PBE predicts that Mn<sub>2</sub>GaAlSn<sub>2</sub> (P4mm) (AFM, alternating (001) planes) has a lattice constant a of 4.153 Å, a lattice constant c of 6.241 Å, a density of 6.851 g/cm³ and a mean distance to the nearest neighbour of 2.664 Å. r²SCAN predicts that Au<sub>3</sub>In<sub>4</sub>Sn<sub>2</sub> (P3m1) has a lattice constant a of 4.653 Å, a lattice constant c of 11.63 Å, a density of 9.803 g/cm³ and a mean distance to the nearest neighbour of 2.858 Å. PBEsol gives PtPdTe<sub>2</sub>Se<sub>2</sub> (Pm) (uniaxial [010] strain of -1.2%) a lattice constant a of 4.931 Å, a lattice constant b of 3.862 Å, a lattice constant c of 6.795 Å, a density of 9.172 g/cm³, a mean distance to the nearest neighbour of 2.586 Å and a shortest distance from Pd to its first shell of neighbours of 2.562 Å. PBE predicts that Pb<sub>8</sub>Cd<sub>2</sub>S<sub>5</sub>Te<sub>5</sub> (Cm) (uniaxial [100] strain of -1%) has a lattice constant a of 31.51 Å, a lattice constant b of 4.395 Å, a lattice constant c of 9.083 Å, a density of 7.181 g/cm³, a mean distance to the nearest neighbour of 2.873 Å and a shortest distance from Cd to its first shell of neighbours of 2.617 Å. PBEsol gives HfZr<sub>2</sub>TiO<sub>8</sub> (Pm) a lattice constant a of 6.350 Å, a lattice constant b of 3.943 Å, a lattice constant c of 9.461 Å, a density of 3.763 g/cm³, a mean distance to the nearest neighbour of 1.930 Å and a β of the conventional cell of 90.00 °. PBEsol gives Ga<sub>3</sub>Al<sub>4</sub>P<sub>2</sub>As<sub>5</sub> (Cm) ((010) biaxial strain, ε = -1%) a lattice constant a of 17.11 Å, a lattice constant b of 3.993 Å, a lattice constant c of 9.617 Å, a density of 4.108 g/cm³, a mean distance to the nearest neighbour of 2.398 Å and a shortest distance from As to its first shell of neighbours of 2.427 Å. PBEsol gives SnSi<sub>5</sub>C<sub>6</sub> (Pm) a lattice constant a of 5.481 Å, a lattice constant b of 3.159 Å, a lattice constant c of 7.753 Å, a density of 4.098 g/cm³, a mean distance to the nearest neighbour of 1.898 Å and a β of the conventional cell of 90.03 °. PBEsol gives MgSnO<sub>3</sub> (R32) (uniaxial [11-20] strain of -1.2%) a lattice constant a of 5.258 Å, a lattice constant c of 14.23 Å, a density of 5.633 g/cm³, a mean distance to the nearest neighbour of 2.037 Å, a shortest distance from O to its first shell of neighbours of 2.026 Å and a longest distance from O to its first shell of neighbours of 2.217 Å. PBE gives TaNbMo2Co12 (P-6m2) (-0.5% biaxial strain in the (0001) plane) a lattice constant a of 5.106 Å, a lattice constant c of 8.260 Å, a density of 10.44 g/cm³, a mean distance to the nearest neighbour of 2.478 Å, a shortest distance from Ta to its first shell of neighbours of 2.553 Å and a longest distance from Ta to its first shell of neighbours of 2.583 Å. PBE predicts that HfGeSi (Fdd2) (under 1.5 GPa) has a lattice constant a of 5.129 Å, a lattice constant b of 9.023 Å, a lattice constant c of 8.728 Å, a density of 9.182 g/cm³ and a mean distance to the nearest neighbour of 2.677 Å. PBE gives alpha-Si<sub>3</sub>N<sub>4</sub> (P31c) (uniaxial [11-20] strain of -0.8%) a lattice constant a of 7.806 Å, a lattice constant c of 5.668 Å, a density of 3.131 g/cm³, a mean distance to the nearest neighbour of 1.737 Å, a shortest distance from Si to its first shell of neighbours of 1.731 Å and a longest distance from Si to its first shell of neighbours of 1.760 Å. Experimentally, unstrained Si3N4 (α, P31c) has a = 7.748, c = 5.618 Å (298 K) and a density of 3.2 g/cm³ (ceramic, hot pressed). PBE gives TiVSi2 (Cmmm) a lattice constant a of 3.473 Å, a lattice constant b of 4.267 Å, a lattice constant c of 7.459 Å, a density of 4.656 g/cm³, a mean distance to the nearest neighbour of 2.522 Å and a shortest distance from Ti to its first shell of neighbours of 2.601 Å. r²SCAN gives TaNbSi<sub>2</sub> (R-3m) (under 4 GPa) a lattice constant a of 3.604 Å, a lattice constant c of 17.62 Å, a density of 8.296 g/cm³, a mean distance to the nearest neighbour of 2.545 Å, a shortest distance from Si to its first shell of neighbours of 2.544 Å and a longest distance from Si to its first shell of neighbours of 2.549 Å. PBE predicts that SnGe2 (P-6m2) (+1% biaxial strain in the (0001) plane) has a lattice constant a of 4.315 Å, a lattice constant c of 21.08 Å, a density of 5.158 g/cm³, a mean distance to the nearest neighbour of 2.579 Å, a shortest distance from Ge to its first shell of neighbours of 2.506 Å and a longest distance from Ge to its first shell of neighbours of 2.706 Å. PBE+D3(BJ) gives InGaTe<sub>2</sub> (P-6m2) a lattice constant a of 4.182 Å, a lattice constant c of 17.11 Å, a density of 5.634 g/cm³, a mean distance to the nearest neighbour of 2.690 Å, a shortest distance from Te to its first shell of neighbours of 2.710 Å and a longest distance from Te to its first shell of neighbours of 2.825 Å. PBE gives Nd<sub>2</sub>Fe<sub>3</sub>MnSi<sub>4</sub> (P-4m2) a lattice constant a of 3.988 Å and a lattice constant c of 10.04 Å. PBE gives Ge<sub>3</sub>Si (Cm) a lattice constant a of 13.31 Å, a lattice constant b of 4.018 Å, a lattice constant c of 11.35 Å, a density of 4.464 g/cm³, a mean distance to the nearest neighbour of 2.433 Å and a β of the conventional cell of 115.2 °. PBEsol predicts that Na<sub>4</sub>IrO<sub>4</sub> (I4/m) (under 10 GPa) has a lattice constant a of 6.792 Å, a lattice constant c of 4.503 Å, a density of 5.566 g/cm³, a mean distance to the nearest neighbour of 2.048 Å, a shortest distance from Na to its first shell of neighbours of 2.237 Å and a longest distance from Na to its first shell of neighbours of 2.289 Å. As measured, Na4IrO4 (tetragonal, I4/m) at ambient pressure has a = 7.184, c = 4.725 Å (300 K, powder XRD). r²SCAN predicts that SnGe<sub>6</sub>Si (P3m1) has a lattice constant a of 4.070 Å, a lattice constant c of 13.36 Å, a density of 5.050 g/cm³ and a mean distance to the nearest neighbour of 2.460 Å. PBE predicts that Mn4Rh2C (Fd-3m) has a lattice constant a of 11.17 Å. PBEsol predicts that HfZrNbN<sub>3</sub> (Imm2) has a lattice constant a of 3.165 Å, a lattice constant b of 4.459 Å, a lattice constant c of 9.533 Å, a density of 9.989 g/cm³, a mean distance to the nearest neighbour of 2.213 Å and a shortest distance from Hf to its first shell of neighbours of 2.188 Å. PBEsol gives HfZr (P-6m2) ((0001) biaxial strain, ε = -3%) a lattice constant a of 3.074 Å, a lattice constant c of 5.193 Å, a density of 10.54 g/cm³, a mean distance to the nearest neighbour of 3.074 Å, a shortest distance from Zr to its first shell of neighbours of 3.074 Å and a longest distance from Zr to its first shell of neighbours of 3.145 Å. PBE gives Ba<sub>3</sub>Zr<sub>2</sub>S<sub>4</sub>Te<sub>3</sub> (I4mm) a lattice constant a of 5.115 Å, a lattice constant c of 29.68 Å, a density of 4.729 g/cm³ and a mean distance to the nearest neighbour of 2.787 Å. PBE gives Al<sub>3</sub>B<sub>5</sub>N<sub>4</sub>P<sub>4</sub> (Cm) a lattice constant a of 12.62 Å, a lattice constant b of 2.825 Å, a lattice constant c of 11.21 Å, a density of 2.711 g/cm³, a mean distance to the nearest neighbour of 1.719 Å and a β of the conventional cell of 105.2 °. PBEsol gives In<sub>3</sub>GaP<sub>4</sub> (Pmm2) a lattice constant a of 4.073 Å, a lattice constant b of 8.164 Å, a lattice constant c of 5.766 Å, a density of 4.660 g/cm³, a mean distance to the nearest neighbour of 2.452 Å and a shortest distance from In to its first shell of neighbours of 2.526 Å. PBE gives Cr<sub>6</sub>Fe<sub>6</sub>C (Fd-3m) a lattice constant a of 10.40 Å. PBE predicts that Ge<sub>3</sub>SiO<sub>8</sub> (P2/m) (uniaxial [001] strain of +1.6%) has a lattice constant a of 4.390 Å, a lattice constant b of 2.846 Å, a lattice constant c of 9.002 Å, a density of 5.522 g/cm³, a mean distance to the nearest neighbour of 1.856 Å and a shortest distance from Ge to its first shell of neighbours of 1.874 Å. PBE+D3(BJ) gives In<sub>8</sub>Se<sub>7</sub>S (P3m1) a lattice constant a of 4.019 Å, a lattice constant c of 33.09 Å, a density of 5.395 g/cm³, a mean distance to the nearest neighbour of 2.646 Å, a shortest distance from S to its first shell of neighbours of 2.568 Å and a longest distance from S to its first shell of neighbours of 2.568 Å. LDA gives layered Li<sub>2</sub>MnO<sub>3</sub> (uniaxial [010] strain of -0.8%) a lattice constant a of 4.841 Å, a lattice constant b of 8.289 Å, a lattice constant c of 4.914 Å, a density of 4.174 g/cm³, a mean distance to the nearest neighbour of 1.912 Å and a shortest distance from O to its first shell of neighbours of 1.871 Å. In the lab, Li2MnO3 (monoclinic layered, C2/m) shows a = 4.926, b = 8.512, c = 5.022 Å (powder XRD, on the paper's own axes). In the lab, unstrained Li2MnO3 (monoclinic, C2/m) shows a density of 3.9 g/cm³. r²SCAN gives In<sub>3</sub>GaN<sub>4</sub> (Pm) (uniaxial [010] strain of +1%) a lattice constant a of 5.579 Å, a lattice constant b of 3.481 Å, a lattice constant c of 5.981 Å, a density of 6.722 g/cm³, a mean distance to the nearest neighbour of 2.054 Å and a shortest distance from Ga to its first shell of neighbours of 1.947 Å. PBEsol gives Mn<sub>3</sub>PtNi<sub>2</sub>Sb<sub>3</sub> (P3m1) a lattice constant a of 4.184 Å, a lattice constant c of 10.33 Å, a density of 8.938 g/cm³ and a mean distance to the nearest neighbour of 2.524 Å. PBEsol gives Ta<sub>2</sub>NbWO<sub>8</sub> (Imm2) ((001) biaxial strain, ε = +1.6%) a lattice constant a of 7.064 Å, a lattice constant b of 7.067 Å, a lattice constant c of 5.623 Å, a density of 9.069 g/cm³, a mean distance to the nearest neighbour of 2.014 Å and a longest distance from O to its first shell of neighbours of 2.118 Å.